Simulation summary

MACE-MPA-0 (machine-learned potential) predicts that ordered ZnSe<sub>0.5</sub>Te<sub>0.5</sub> (P3m1, #156) has an atomic volume of 27 Å³ per atom.
DFT (LDA) gives InGaN2 (P3m1) an atomic volume of 13 Å³ per atom.
DFT (LDA) gives Mg<sub>3</sub>As<sub>2</sub>P<sub>4</sub> (P-43m, #215) an atomic volume of 22 Å³ per atom.
DFT (PBE) predicts that C54-TiSi<sub>2</sub> has an atomic volume of 14 Å³ per atom. As measured, it has a volume of 14.14 Å³/atom (diffraction).
PBE+D3(BJ) gives Ga<sub>2</sub>AlIn<sub>3</sub>S<sub>3</sub>Se<sub>3</sub> (Cm, #8) an atomic volume of 25 Å³ per atom.
SevenNet-0 (machine-learned potential) predicts that SnMgO<sub>3</sub> (C2/m, #12) has an atomic volume of 13 Å³ per atom.
DFT (PBEsol) gives VTa<sub>2</sub>C<sub>3</sub> (Immm, #71) an atomic volume of 10 Å³ per atom.
DFT (r2SCAN) predicts that Cd2Al3GaSe8 (C2) has an atomic volume of 26 Å³ per atom.
vdW-DF-cx predicts that MoSi2-type AlAu<sub>2</sub> (I4/mmm, #139) has an atomic volume of 16 Å³ per atom.
PET-MAD-S 1.6 (machine-learned potential) predicts that B2 MgAg (Pm-3m) has an atomic volume of 18 Å³ per atom. Experimentally, it has a volume of 18.16 Å³/atom (diffraction).
PET-OMat-S (machine-learned potential) gives ScNi2Si2 (I4/mmm) an atomic volume of 14 Å³ per atom.
DFT (r2SCAN) gives CSi<sub>4</sub> (C2/m, #12) an atomic volume of 16 Å³ per atom.
SevenNet-0 (machine-learned potential) gives Pb3Cd3SeS2Te3 (Cm) an atomic volume of 28 Å³ per atom.
DFT (r2SCAN) gives ordered LiAl<sub>0.75</sub>Ga<sub>0.25</sub>O<sub>2</sub> (P1, #1) an atomic volume of 10 Å³ per atom.
r2SCAN+D3(BJ) gives CdPbTe<sub>2</sub> (R3m, #160) an atomic volume of 38 Å³ per atom.
DFT (PBE) predicts that Ta<sub>2</sub>Hf<sub>2</sub>ZrN<sub>5</sub> (Imm2, #44) has an atomic volume of 11 Å³ per atom.